Computed values

formula, symmetry, case, theory, remark, result, expt.
MoSeTe, -, "ultrathin sheet, -1.2% in-plane uniaxial strain perpendicular to the shortest lattice vector", Stillinger-Weber (force field), -, "energy relative to the unstrained cell 1.398 meV/atom; uniaxial stress, positive in tension -1.093 N/m", -
delafossite CuRhO2, -, "[0001], [1-100] shear strain component = +1.5%", DFT (PBEsol), doubtful, mean electronic relative permittivity 12.01; long-wavelength refractive index (mean over directions) 3.466, -
Al6P2As3Sb, "Cm, monoclinic", "+1.6% strain along the [001] axis, no transverse cell relaxation", PET-MAD-S 1.6 (machine-learned potential), -, lowest optical phonon at the zone centre (negative if imaginary) 81.39 cm⁻¹, -
Tl4AgScH8, "Cmmm, orthorhombic", -, DFT-LDA, -, volume 14 Å³/atom, -
Co2AuIn2, P3m1, -, DFT (PBEsol), -, density of states within about 0.2 eV of the Fermi level 1.309 states/eV per atom; spin polarisation near the Fermi level -62.58 %; largest spin moment on one atom 1.060 μB, -
Cd3HgZn2Te6, P3m1, at 3 GPa, DFT (PBE), -, lattice constant a 4.444 Å; lattice constant c 22.14 Å; density 6.290 g/cm³; mean distance to the nearest neighbour 2.709 Å; shortest distance from Te to its first shell of neighbours 2.625 Å; longest distance from Te to its first shell of neighbours 2.792 Å, -
ZrMoN2, "R-3m, rhombohedral", -1.5% biaxial strain parallel to (0001), DFT (PBEsol), -, lattice constant a 3.117 Å; lattice constant c 15.19 Å; density 8.389 g/cm³; mean distance to the nearest neighbour 2.192 Å; shortest distance from Mo to its first shell of neighbours 2.184 Å; longest distance from Mo to its first shell of neighbours 2.184 Å, -
Sr2In2AlPb, "P3m1, trigonal", [1-100] axis strained uniaxially by +2.4%, DFT (PBE), -, "density of states within about 0.2 eV of the Fermi level 0.539 states/eV per atom; energy relative to the unstrained cell 1.430 meV/atom; uniaxial stress, positive in tension 0.746 GPa", -
HfTiGe2, R-3m, -, DFT (PBE), -, density 8.217 g/cm³; mean distance to the nearest neighbour 2.634 Å; lattice constant a 3.783 Å; lattice constant c 18.17 Å; mean distance from the Ge site to its 6 nearest neighbours 2.659 Å, -
β-Ti, -, -, DFT (PBE), -, volume 17 Å³/atom, "volume = 17.68 Å³/atom (298 K, diffraction)"
CdHfNSb, "P3m1, trigonal", -, PET-OMat-S (machine-learned potential), without LO-TO splitting, highest zone-center phonon frequency 700 cm-1, -
Zn4HfSnO8, "P2/m, monoclinic", -, DFT (PBE), -, theoretical smallest direct gap 1.572 eV, -
SnO, -, ultrathin sheet, DFT-LDA, -, electron affinity 3.3 eV, -
MoSe2, -, sheet, DFT-LDA, -, electron affinity 4.0 eV, -
Cd3H4O5, "P-3m1, trigonal", -, PBEsol+D3, -, shear modulus (Hill average) 21.53 GPa; Young's modulus (Hill average) 59.29 GPa; elastic constant C11 126.8 GPa; elastic constant C12 76.92 GPa; elastic constant C13 48.23 GPa, -
ordered Cd0.5Zn0.5S0.5Se0.5, "P3m1, trigonal", -, revPBE, doubtful: it includes the strain energy of another functional's geometry, formation energy -0.6 eV/atom, -
TiO2, "I4/m, tetragonal", -, HSE03, -, theoretical band gap 2.8 eV, "TiO2 (anatase, I41/amd): band gap = 3.2 eV"
BaFe2PbO6, "P4/mmm, tetragonal", lattice fixed to that of SrFe2PbO6, DFT (PBE), -, net magnetic moment 0.7 μB/atom, -
Fe3SnSi, R3m, +2% biaxial strain in the (0001) plane, DFT (PBE), -, volume 15 Å³/atom, -
TlAsGe2N4, "I-4, tetragonal", -, DFT-LDA, "doubtful: the average over energy may be far from the value at the Fermi level itself, and can even change the other way", density of states within about 0.2 eV of the Fermi level 0.687 states/eV per atom, -
ScGe2SbTe5, "P3m1, trigonal", -, DFT-LDA, -, volume 28 Å³/atom, -
AgHZnP2O7, "P-1, triclinic", lattice fixed to that of NaHZnP2O7, DFT (PBE), -, mean distance to the nearest neighbour 1.559 Å; mean distance from the Ag site to its 9 nearest neighbours 2.670 Å, -
ordered InTe0.5Se0.5, "Cm, monoclinic", "ordered, space group Cm, 41% unlike pairs", PBE+D3(BJ), -, formation energy -0.4 eV/atom, -
MgZn5O6, Cm, -1.2% biaxial strain in the (001) plane, DFT (PBE), -, longest distance from Zn to its first shell of neighbours 2.008 Å; strain normal to the (001) plane 1.131 %, -